Simulation summary

ordered NaIn₀.₅Al₀.₅S₂ [I-4, tetragonal] by r²SCAN -> computed band gap 3.28 eV
CaMg₃(CO₃)₄ [R32, rhombohedral] by r²SCAN -> volume 10.1 Å³/atom [experimental value: volume = 10.20 Å³/atom (diffraction)]
Pd₄Au₃Ga [P4/mmm, tetragonal] by r2SCAN+rVV10 -> volume 15.6 Å³/atom
In3GeO6 [R-3] by r²SCAN -> shear modulus 55 GPa, Young's modulus 149 GPa